Compound	Space group	Case	Theory	Remark	Result	expt.
AlB3As4	Imm2	-	revPBE+D3(BJ)	-	volume per atom 18 Å3/atom	-
niobium phosphide NbP	I4_1md	(001) biaxial strain, ε = +1%	DFT-PBEsol	-	E(ε) − E(0) 3.956 meV/atom; average in-plane stress (tensile positive) 4.028 GPa	-
InSbSeTe2	C2/m	-	PBE+D3(BJ)	-	D_calc 6.535 g/cm^3; ⟨d_NN⟩ 2.927 angstrom; a 19.47 angstrom; cell length b 4.161 angstrom; c 7.218 angstrom; lattice angle β of the conventional cell 97.25 degrees	-
tungsten molybdenum vanadium sulfide W2MoVS8	Pmm2	-2% uniaxial deformation along [001]	PBE+D3(BJ)	-	volume per atom 17 Å3/atom	-
KFe2P2	I4/mmm	-	SCAN	doubtful	density of electronic states g(E) within roughly 0.2 eV on either side of the Fermi level 0.669 states/eV per atom	-
ordered Ta0.5Nb0.5Ru	P4/mmm	-	PET-OMat-S (machine-learned potential)	without LO-TO splitting	ω_max(Γ) 195 cm^-1	-
manganese oxide MnO	R-3m	(0001) biaxial strain, ε = -3%	hybrid DFT (HSE06)	doubtful: differences from other cells or methods may come from unequal k-meshes, smearings or other settings	maximum atom-resolved spin moment 4.234 μ_B	unstrained MnO (AF rB1 (rhombohedrally distorted B1), R-3m): ordered moment 4.45 μB (for Mn)
niobium zirconium oxide NbZr2O6	P-3m1	-	DFT-PBEsol	-	density of electronic states g(E) within roughly 0.2 eV on either side of the Fermi level 0.647 states/eV per atom	-
SnSi2CGe2	P3m1	-	DFT-PBEsol	-	volume per atom 19 Å3/atom	-
γ-CuI	F-43m	(111) biaxial strain, ε = +1%	PET-MAD-S 1.6 (machine-learned potential)	-	E(ε) − E(0) 1.382 meV/atom; average in-plane stress (tensile positive) 0.815 GPa	-
ordered Zr0.5Ti0.5O2	P-4m2	-	DFT (LDA)	doubtful	electron effective mass m* 0.94 m_e	-
tetragonal La4Ni3O10	-	(001) biaxial strain, ε = -0.8%	DFT-PBEsol	-	a 3.764 angstrom; c 27.71 angstrom; D_calc 7.544 g/cm^3; ⟨d_NN⟩ 2.062 angstrom; min. La–1NN distance 2.389 angstrom; longest La–X distance (X = first-shell neighbor) 2.740 angstrom	unstrained La4Ni3O10 (Fmmm): density 7.16 g/cm³ (powder, 298 K, from literature cell parameters, X-ray density); unstrained La4Ni3O10 (I4/mmm): a = 3.843, c = 27.942 Å (single crystal, 301.15 K, single-crystal X-ray diffraction)
cotunnite-type BaBr2	-	at 2 GPa	DFT-PBEsol	-	static relative permittivity 9	-
ordered PbS0.2Te0.8	I4/mmm	-	HSE03	-	calculated minimum direct energy gap 0.555 eV	-
Ti3Ta5C4	P3m1	-	DFT-PBEsol	doubtful: it includes the strain energy of another functional's geometry	E_f -0.5 eV atom⁻¹	-
fcc Cu	-	-	AM05	-	density of electronic states g(E) within roughly 0.2 eV on either side of the Fermi level 0.295 states/eV per atom; avg. Fermi velocity v_F 10.99 10⁵ m/s; Hill shear modulus 60.26 GPa; Young's modulus (Voigt–Reuss–Hill average) 161.0 GPa; C11 204.2 GPa; C12 143.7 GPa	shear modulus 48 GPa (polycrystal, 293 K), Young's modulus 130 GPa (soft), C11 168.3 GPa (fcc), C12 121 GPa (fcc, single crystal, 298 K)
tin oxide SnO	-	freestanding sheet, +1% in-plane biaxial strain	SevenNet-0 (machine-learned potential)	without LO-TO splitting	ω_max(Γ) 390 cm^-1	-
KInSe2	I-42d	-1% biaxial strain in the (001) plane	HSE06@PBE	-	calculated electronic band gap 2.2 eV	KInSe2 (C2/c): band gap 2.71 eV (film, UV/visible spectroscopy)
silver copper oxide AgCu7O4	C2/m	-	DFT-PBEsol	-	a 6.352 angstrom; cell length b 5.754 angstrom; c 8.741 angstrom; D_calc 6.495 g/cm^3; ⟨d_NN⟩ 1.853 angstrom; lattice angle β of the conventional cell 99.27 degrees	-
HfTi2GeO8	P2/m	-	DFT (LDA)	doubtful: it includes the strain energy of another functional's geometry	E_f -3.1 eV atom⁻¹	-
Be3MgS3Se	R3m	-	DFT-PBEsol	-	D_calc 2.816 g/cm^3; ⟨d_NN⟩ 2.162 angstrom; a 3.576 angstrom; c 36.18 angstrom; mean distance d_avg of the 4 nearest atoms from the Mg site 2.432 angstrom	-
thallium copper selenide TlCu4Se3	P4/mmm	-	DFT (r2SCAN)	-	E_f -0.2 eV atom⁻¹	-
hafnium chromium nitride Hf4Cr3N7	C2/m	-	DFT-PBEsol	-	density of electronic states g(E) within roughly 0.4 eV on either side of the Fermi level 0.338 states/eV per atom; DOS spin polarization near E_F -6.19 %; maximum atom-resolved spin moment 2.536 μ_B	-
ordered Hf1.5Zr0.5N	Amm2	-	PET-MAD-S 1.6 (machine-learned potential)	without LO-TO splitting	ω_max(Γ) 553 cm^-1	-
ordered PbS0.6Te0.4	R-3m	(0001) biaxial strain, ε = -0.8%	DFT-PBEsol	doubtful: the gap is so narrow that the bands may be inverted	electron effective mass m* 0.12 m_e	-
GeSnO3	Pm-3m	-	PBE0@PBE	-	calculated electronic band gap 3.9 eV	-
MgNiPCl	I-4m2	-	RPBE	-	E_f -0.4 eV atom⁻¹	-
ordered PbS0.75Se0.25	R-3m	-	DFT-PBEsol	-	volume per atom 26 Å3/atom	-
TiMo3S6Se2	-	freestanding sheet, +1% in-plane biaxial strain	hybrid DFT (HSE06)	doubtful: the step to a band edge, which was taken from another method's bands, may not hold here	calculated minimum direct energy gap 0.516 eV	-
ordered Sn0.5GeSi1.5N4	Pm	-2% uniaxial deformation along [100]	DFT-PBEsol	-	a 7.771 angstrom; cell length b 3.050 angstrom; c 8.000 angstrom; D_calc 4.587 g/cm^3; ⟨d_NN⟩ 1.774 angstrom; min. Sn–1NN distance 1.955 angstrom	-
Pb-Bi compound Pb5Bi	R32	-	DFT-PBEsol	-	D_calc 11.56 g/cm^3; ⟨d_NN⟩ 3.461 angstrom; a 6.000 angstrom; c 17.21 angstrom; mean distance d_avg of the 12 nearest atoms from the Bi site 3.480 angstrom	-
Si5C3Ge2	I-4m2	+3.6% uniaxial deformation along [001]	DFT-PBE	doubtful	E(ε) − E(0) 8.469 meV/atom	-